Computed values

Task: estimate the LDA result for Sc2Bi2TeSe in P4mm (-1% biaxial strain in the (100) plane).
Answer: density of electronic states g(E) within roughly 0.2 eV on either side of the Fermi level 0.190 states/eV per atom

Task: estimate the r²SCAN result for YbMn2Ga2 in I4/mmm (remark: not the ground state; 4f moments left out).
Answer: density of electronic states g(E) within roughly 0.2 eV on either side of the Fermi level 0.657 states/eV per atom, spin polarisation of the electronic states near the Fermi level -29.10 % and largest atomic spin magnetic moment 3.865 μB

Q: What does PBEsol give for Sc3InO in Pm-3m (ε_[111] = +1%, uniaxial)?
A: The density of electronic states g(E) within roughly 0.2 eV on either side of the Fermi level is 0.641 states/eV per atom, the total energy per atom referenced to zero strain is 0.883 meV atom⁻¹ and the stress along the uniaxial loading direction (positive for tension) is 1.735 GPa.

Q: What does vdW-DF give for Ag5HF4 in R-3m (remark: doubtful: it includes the strain energy of another functional's geometry)?
A: The enthalpy of formation is -0.91 eV atom⁻¹.

Q: What does LDA give for LiAgIn2Sn2Se8 in Imm2 (remark: doubtful: the gap is so narrow that the bands may be crossed or inverted)?
A: The calculated E_g^dir is 0.317 eV.

Q: What does PBEsol give for BaIrSnO6 in P312?
A: The enthalpy of formation is -1.59 eV atom⁻¹.

Task: estimate the r²SCAN result for NiCuSn8 in C222.
Answer: density 7.622 g/cm^3, mean nearest-neighbour distance 2.718 Å, unit cell dimension a 6.308 Å, length of lattice vector b 11.70 Å, lattice constant c 6.328 Å and mean bond length between the Cu site and its 8 nearest neighbours 2.780 Å

Q: What does r²SCANh give for SNF in P-421c?
A: The calculated E_gap is 4.58 eV.

Q: What does OFR2 give for Mg2Sc2Ti in I4/mmm?
A: The density of electronic states g(E) within roughly 0.2 eV on either side of the Fermi level is 0.769 states/eV per atom.

Q: What does r²SCAN give for Mg2Hg2Se3S in Pm?
A: The calculated E_g^dir is 1.012 eV.

Q: What does r²SCAN give for Sc2TiCu in P4/mmm (ε_[001] = -0.5%, uniaxial)?
A: The V/N is 18.9 Å³ per atom.

Task: estimate the r²SCAN+rVV10 result for Zr3SSe2Te3 in P3m1.
Answer: density 5.614 g/cm^3, mean nearest-neighbour distance 2.761 Å, unit cell dimension a 3.863 Å, lattice constant c 19.38 Å and avg. 1NN shell distance (Zr site) 2.752 Å

Task: estimate the PBEsol result for CuRhF6 in P-31c.
Answer: calculated E_gap 0.00 eV

Q: What does MACE-MPA-0 (machine-learned potential) give for PdGeSi in P4/nmm?
A: The G_Hill is 10.98 GPa, the modulus of elasticity (Hill average) is 31.54 GPa, the C11 is 101.2 GPa, the C12 is 71.24 GPa, the C13 is 70.71 GPa and the C33 is 118.7 GPa.

Task: estimate the PET-MAD-S 1.6 (machine-learned potential) result for CaIn2I4 in C2/m.
Answer: G_Hill 4.57 GPa, modulus of elasticity (Hill average) 11.51 GPa, ν_H 0.260, polycrystalline longitudinal sound velocity 1.787 km/s, S-wave velocity of the polycrystalline material 1.018 km/s and elastic Debye temperature θ_D 97.04 K

Task: estimate the r²SCAN result for MgCuZn2Se4 in I-42m (ε_[100] = -1%, uniaxial).
Answer: lattice constant c 11.58 Å, density 4.829 g/cm^3, mean nearest-neighbour distance 2.431 Å, shortest Cu–neighbor distance in the first coordination shell 2.398 Å, longest Cu–neighbour distance in the first coordination sphere 2.398 Å and strain averaged over the two transverse directions 0.461 %

Task: estimate the PBEsol result for MnFe2Co4Pd2 in P3m1.
Answer: V/N 11.6 Å³ per atom

Task: estimate the PET-OMat-S (machine-learned potential) result for TiCo2B4 in Immm.
Answer: G_Hill 175.2 GPa, modulus of elasticity (Hill average) 431.9 GPa, ν_H 0.233, polycrystalline longitudinal sound velocity 9.083 km/s, S-wave velocity of the polycrystalline material 5.362 km/s and elastic Debye temperature θ_D 879.4 K

Task: estimate the HSE06 result for Rb2KAg3Bi2 in R-3m.
Answer: calculated E_gap 1.52 eV

Q: What does PET-OMAD-S+D3(BJ) (machine-learned potential) give for SbAs5S3Se6 in Cm (-1.5% uniaxial strain along [100])?
A: The total energy per atom referenced to zero strain is 0.956 meV atom⁻¹ and the stress along the uniaxial loading direction (positive for tension) is -0.962 GPa.

Task: estimate the vdW-DF2 result for VSn2PtTe8 in P3m1.
Answer: magnetic moment 0.13 μB per atom

Task: estimate the PET-OMAD-S (machine-learned potential) result for Mo8Cr in I4/mmm (-2% biaxial strain parallel to (001)).
Answer: V/N 14.6 Å³ per atom

Q: What does r²SCAN give for Cd3Hg2ZnTe6 in Cm (-3% biaxial strain parallel to (001))?
A: The longest Zn–neighbour distance in the first coordination sphere is 2.669 Å and the ε_zz (z normal to the (001) plane) is 2.736 %.

Q: What does r²SCAN give for rock-salt InAs in Fm-3m (at 1 GPa)?
A: The bulk elastic modulus is 77 GPa.
When InAs (6-coordinate, Fm-3m) is measured, the bulk modulus is 40.6 GPa (high-pressure phase).

Q: What does HSE06 give for CrRuIrGa in R3m (ε_[1-100] = -1%, uniaxial) (remark: doubtful)?
A: The calculated E_gap is 0.28 eV.

Task: estimate the TM result for Ni7Si in Fm-3m (remark: doubtful: it includes the strain energy of another functional's geometry).
Answer: enthalpy of formation -0.25 eV atom⁻¹

Q: What does PBEsol give for TaFe2Al in P4/mmm?
A: The lowest optical phonon frequency at Γ (imaginary shown as negative) is 152.4 cm^-1.

Q: What does PBEsol give for MnOs6Al5 in Cmmm (constrained to the MnFe6Al5 lattice)?
A: The mean nearest-neighbour distance is 2.442 Å and the mean bond length between the Os site and its 14 nearest neighbours is 2.611 Å.

Task: estimate the PBEsol result for LuSiO in R-3m (under +3.38% shear between [11-20] and [1-100]).
Answer: electron band mass 0.27 m0

Task: estimate the HSE06 result for BaSc2Te4O12 in P-1.
Answer: calculated E_gap 4.86 eV

Q: What does PBEsol give for U3Si in I4/mmm (starting from the C2/m structure)?
A: The V/N is 18.4 Å³ per atom.
As measured, U3Si (Pm-3m) has a volume of 20.52 Å³/atom (diffraction).

Task: estimate the rev-vdW-DF2 result for TaNb2MoS8 in Pmm2 (ε_[100] = -0.5%, uniaxial).
Answer: calculated E_gap 0.00 eV